Calculated properties

Task: estimate the DFT-PBEsol result for Nb₂WCN₂ in P-6m2.
Answer: frequency of the lowest Γ-point optical mode (negative values denote imaginary frequencies) 136.4 cm⁻¹

Task: estimate the DFT (r2SCAN) result for the (100) surface of CdZn3O4 in I-42m (4.7 Å film).
Answer: calculated VBM–CBM gap 0.4 eV
In the lab, CdZn3O4 (alloy, P63mc) shows a band gap of 2.46 eV (film, near-band-edge luminescence).

Q: What does hybrid DFT (HSE06) give for the (010) surface of KBr2 in C2/m (9.8 Å film)?
A: The ionization energy is 7.0 eV.

Q: What does DFT (r2SCAN) give for a (100) slab of FePd₂Ni₅ in I4/mmm (3.6 Å slab)?
A: The γ_surf is 2.2 J/m^2.

Task: estimate the hybrid DFT (HSE06) result for a neutral vacant Sc site (Va(Sc)) (next to 3 In, 2 Sc and 3 Te) in Sc₁₀In₃Te₃ in P-62m (32-atom simulation cell).
Answer: electronic density of states near the Fermi level (within about 0.4 eV) 0.521 states/eV per atom

Q: What does DFT (r2SCAN) give for Pt4NiAg in P4/mmm?
A: The electronic density of states near the Fermi level (within about 0.2 eV) is 0.730 states/eV per atom, the spin polarisation near the Fermi level is -19.41 % and the maximum spin magnetic moment on a single atom is 1.071 μB.

Q: What does HSEsol give for a neutral O interstitial (Oᵢ) in MgMnAu₁₄ in P4/mmm (32-atom simulation cell) (remark: doubtful: the result may have an error that comes from the set-up or the analysis)?
A: The maximum spin magnetic moment on a single atom is 4.518 μB.

Q: What does r2SCAN+SOC give for the (110) surface of AuCu in Pm-3m (8.6 Å film)?
A: The vacuum work function is 5.0 eV.

Task: estimate the DFT (r2SCAN) result for Pt-site Au (Au(Pt)) in CrPtPd₆ in P4/mmm (substitution level 1/4).
Answer: substitution energy E_sub -0.1 eV

Q: What does MACE-MPA-0 (machine-learned potential) give for Ca-site Zr (Zr(Ca)) in Ca₂Zn₃InGa₄ in C222 (substitution level 1/6)?
A: The substitution energy E_sub is 1.2 eV.

Task: estimate the r2SCAN+SOC result for TiTaNbIr in F-43m.
Answer: electronic density of states near the Fermi level (within about 0.4 eV) 0.778 states/eV per atom

Q: What does HISS give for an isolated sheet of MoReS₃Te in Pm (N = 5 layers)?
A: The calculated VBM–CBM gap is 0.0 eV.